{"formula": "AgP2VSe6", "sg": "C2", "case": "sheet, 1 layer", "xc": "PBE+D3(BJ)", "largest local magnetic moment (spin contribution) [μ_B]": 1.873}
{"formula": "ilmenite-type CoTiO3", "xc": "r2SCAN+rVV10", "largest local magnetic moment (spin contribution) [μ_B]": 2.538, "lab value": "ordered moment = 3.08 μB (for Co, at 1.5 K, by neutron diffraction, on a powder)"}
{"formula": "ScCu2InO4", "sg": "P-3m1", "case": "Zn substituting for In, under -1% of biaxial strain in the (0001) plane, 1 in 4", "xc": "PBEsol", "largest local magnetic moment (spin contribution) [μ_B]": 0.097}
{"formula": "ordered Ta1.5Nb0.5O5", "sg": "Pm", "case": "Nb_i× center, 28 atoms per supercell", "xc": "r²SCAN", "largest local magnetic moment (spin contribution) [μ_B]": 0.132}
{"formula": "AsFeO3", "sg": "R3m", "xc": "PBE", "largest local magnetic moment (spin contribution) [μ_B]": 3.765}
{"formula": "ordered AlSe0.625S0.375", "sg": "P3m1", "case": "Cd_Al center (site 5 of 8), substituted fraction x = 1/24", "xc": "r2SCAN+D3(BJ)", "largest local magnetic moment (spin contribution) [μ_B]": 0.077}
{"formula": "(100) Mn2HgS3 surface", "sg": "Imm2", "case": "8.1 Å thick film", "xc": "PBE", "largest local magnetic moment (spin contribution) [μ_B]": 4.214}
{"formula": "Mg3NiF8", "sg": "P2/m", "xc": "r²SCAN", "largest local magnetic moment (spin contribution) [μ_B]": 1.770}
{"formula": "ordered MnSe0.5Te0.5", "sg": "Cm", "xc": "r2SCAN+rVV10", "largest local magnetic moment (spin contribution) [μ_B]": 4.271}
{"formula": "L12 MnPt3", "case": "H_i× center, 32 atoms per supercell", "xc": "PBE", "remark": "doubtful", "largest local magnetic moment (spin contribution) [μ_B]": 3.776}
{"formula": "MnO2", "case": "slab cut parallel to the (100) plane, ≈9 Å thick, O → S substitution at the outermost O sites", "xc": "LDA", "largest local magnetic moment (spin contribution) [μ_B]": 2.364}
{"formula": "alpha-TiCl3", "sg": "R-3", "case": "two-dimensional (2D) nanosheet, 3-layer slab", "xc": "HSE06", "largest local magnetic moment (spin contribution) [μ_B]": 0.814}
{"formula": "CrPS4", "case": "two-dimensional (2D) nanosheet", "xc": "HSE06", "largest local magnetic moment (spin contribution) [μ_B]": 3.022}
{"formula": "CdCl2-type CoCl2", "sg": "R-3m", "case": "sheet, 2 layers", "xc": "LDA+U", "largest local magnetic moment (spin contribution) [μ_B]": 2.539}
{"formula": "MnS", "sg": "R-3m", "xc": "RPBE", "largest local magnetic moment (spin contribution) [μ_B]": 4.073, "lab value": "MnS (α, Fm-3m): ordered moment = 5 μB (for Mn, low temperature, neutron diffraction)"}
{"formula": "ThCr2Si2-type CeNi2As2", "xc": "PBE", "largest local magnetic moment (spin contribution) [μ_B]": 1.017}
{"formula": "Co3O4", "sg": "Fd-3m", "case": "neutral Co vacancy (4-fold site), 28-atom cell", "xc": "PBE", "largest local magnetic moment (spin contribution) [μ_B]": 2.399}
{"formula": "Bi2FeAlO6", "sg": "R3", "xc": "r²SCAN", "remark": "not the ground state", "largest local magnetic moment (spin contribution) [μ_B]": 4.101}
{"formula": "Hf2ZrS2Se4", "sg": "Cm", "case": "As substituting for S, 1 in 6", "xc": "r2SCANh", "largest local magnetic moment (spin contribution) [μ_B]": 0.203}
{"formula": "KSn2Cl5", "sg": "Fmmm", "case": "neutral Li interstitial, 32-atom cell", "xc": "PBE", "largest local magnetic moment (spin contribution) [μ_B]": 0.118}
{"formula": "ZrCrCN", "sg": "P3m1", "xc": "HSE03", "largest local magnetic moment (spin contribution) [μ_B]": 2.308}
{"formula": "Li2CoTiO4", "sg": "C2/m", "case": "(010) surface, 7.4 Å film", "xc": "r²SCAN", "largest local magnetic moment (spin contribution) [μ_B]": 2.528}
{"formula": "PbBiFeZrO6", "sg": "Imm2", "xc": "r²SCAN", "largest local magnetic moment (spin contribution) [μ_B]": 4.051}
{"formula": "WO3", "sg": "P4/nmm", "case": "neutral H interstitial, 32-atom cell", "xc": "PBE", "remark": "doubtful", "largest local magnetic moment (spin contribution) [μ_B]": 0.379}